{"compound": "BaBeSn2S6", "space_group": "No. 1", "method": "DFT (r2SCAN)", "volume [Å3/atom]": 24.7}
{"compound": "MnWO4", "space_group": "I41md", "method": "DFT-PBEsol", "volume [Å3/atom]": 11.0, "experiment": "MnWO4 (P2/c): volume 11.50 Å³/atom (diffraction)"}
{"compound": "B2 TbZn", "method": "DFT-PBE", "volume [Å3/atom]": 23.0, "experiment": "volume 22.86 Å³/atom (diffraction)"}
{"compound": "NaSmS2", "space_group": "No. 166", "method": "vdW-DF-cx", "volume [Å3/atom]": 23.4}
{"compound": "vacancy-ordered double perovskite Rb2PdCl6", "space_group": "No. 225", "method": "DFT-PBE", "volume [Å3/atom]": 29.5, "experiment": "volume 27.69 Å³/atom (diffraction)"}
{"compound": "CaMnTeO6", "space_group": "P6322", "method": "r²SCAN+U", "volume [Å3/atom]": 12.5}
{"compound": "CoO(OH)·H2O", "space_group": "No. 1", "system": "spin polarization neglected", "method": "r²SCAN+rVV10", "volume [Å3/atom]": 6.9}
{"compound": "demicheleite-(Br) (BiSBr)", "method": "r²SCAN+D4", "volume [Å3/atom]": 27.8, "experiment": "volume 26.00 Å³/atom (diffraction)"}
{"compound": "Eu2In", "space_group": "Pnma", "method": "DFT-PBE", "volume [Å3/atom]": 33.7, "experiment": "volume 35.63 Å³/atom (diffraction)"}
{"compound": "tetragonal double perovskite Sr2CdWO6", "method": "PBE0", "volume [Å3/atom]": 13.6}
{"compound": "Tl2SrO4", "space_group": "No. 227", "method": "r²SCAN+rVV10", "volume [Å3/atom]": 16.5, "experiment": "Tl2SrO4 (Pnma): volume 14.30 Å³/atom (diffraction)"}
{"compound": "Rh5Pt3Ge4", "space_group": "No. 6", "method": "DFT (r2SCAN)", "volume [Å3/atom]": 14.5}